Computed values

Q: What does HSE06 give for AuAsTe4 (No. 12) (at 4.5 GPa)?
A: The mean atomic volume is 25.0 Å³/atom.

Task: estimate the PBEsol result for Sr3Al2As3P (No. 5) (+2.4% uniaxial strain along [100]).
Answer: mean atomic volume 26.1 Å³/atom

Task: estimate the PET-MAD-S 1.6+D3(BJ) (machine-learned potential) result for Mg3CdO4 (Pmmm).
Answer: mean atomic volume 10.2 Å³/atom

Task: estimate the r²SCAN result for Fr2CuCl5 (P4/mmm).
Answer: mean atomic volume 34.5 Å³/atom

Task: estimate the SCAN+rVV10 result for SrZnO2 (R-3m) (at 6 GPa).
Answer: mean atomic volume 17.1 Å³/atom
In the lab, SrZnO2 (Pnma) at ambient pressure shows a volume of 13.90 Å³/atom (diffraction).

Task: estimate the HSE06 result for TaFeCoSi (No. 216).
Answer: mean atomic volume 12.4 Å³/atom

Task: estimate the BEEF-vdW result for TiZr2S2Se4 (No. 12).
Answer: mean atomic volume 25.7 Å³/atom

Q: What does r²SCAN give for GaSnSb (No. 164) (+1.5% uniaxial strain along [1-100])?
A: The mean atomic volume is 31.5 Å³/atom.

Task: estimate the PBEsol result for InGa2P2As (No. 119) (+1.2% biaxial strain in the (001) plane).
Answer: mean atomic volume 22.9 Å³/atom

Task: estimate the r²SCAN+D3(BJ) result for α-PtO2 (P-3m1).
Answer: mean atomic volume 11.5 Å³/atom

Q: What does SevenNet-l3i5 (machine-learned potential) give for ordered Sn0.4Si0.1Ge0.5 (No. 44)?
A: The mean atomic volume is 27.5 Å³/atom.

Q: What does HSE06 give for Cu3Al2GaS6 (C2/m)?
A: The mean atomic volume is 18.9 Å³/atom.